Computed values

With HSE06, we obtain for Hf<sub>2</sub>AlN MAX phase a calculated band gap E<sub>g</sub> of 0.00 eV.
Calculations on Nb<sub>3</sub>W<sub>2</sub>Mo(110) (P4mm) (9.0 Å thin film) with HSE12+SOC yield a calculated band gap E<sub>g</sub> of 0.00 eV.
Calculations on KBiSe<sub>2</sub>(11-20) (R3m) (8.4 Å thin film) with BLYP yield a calculated band gap E<sub>g</sub> of 1.83 eV. When bulk KBiSe2 (R-3m) is measured, the band gap is 1.09 eV (powder, diffuse reflectance).
Calculations on TaNb<sub>2</sub>MoW<sub>12</sub> (Fmmm) with HSE12s yield a calculated band gap E<sub>g</sub> of 0.00 eV.
With HISS, we obtain for Pt3Ni7 (Pmm2) a calculated band gap E<sub>g</sub> of 0.00 eV.
With SG4, we obtain for Y<sub>2</sub>Ni<sub>3</sub>TlGe<sub>4</sub> (P-4m2) a calculated band gap E<sub>g</sub> of 0.00 eV.
Calculations on the (100) surface of CaPdGa2Ge (I4mm) (8.2 Å film) with r2SCAN yield a calculated band gap E<sub>g</sub> of 0.00 eV.
Calculations on YbAl3 (Pm-3m) with r2SCAN+D3(BJ)+SOC yield a calculated band gap E<sub>g</sub> of 0.00 eV. In experiments on it, the band gap is 0 eV (a metal, no gap).
Calculations on PbSnTe<sub>2</sub> (P2<sub>1</sub>/m) with evGW0@r2SCAN yield a calculated band gap E<sub>g</sub> of 0.40 eV.
With OFR2, we obtain for PdAu<sub>3</sub>Cu<sub>4</sub>Sn<sub>4</sub> (I4mm) a calculated band gap E<sub>g</sub> of 0.00 eV.
Calculations on the (11-20) surface of Ca2Ni3CuSi2 (P3m1) (7.9 Å film) with HSE06 yield a calculated band gap E<sub>g</sub> of 0.00 eV.
With HISS, we obtain for a two-dimensional structure of ordered Hf<sub>0.5</sub>Ti<sub>0.5</sub>S<sub>2</sub> (C2/m) (3L) a calculated band gap E<sub>g</sub> of 1.57 eV.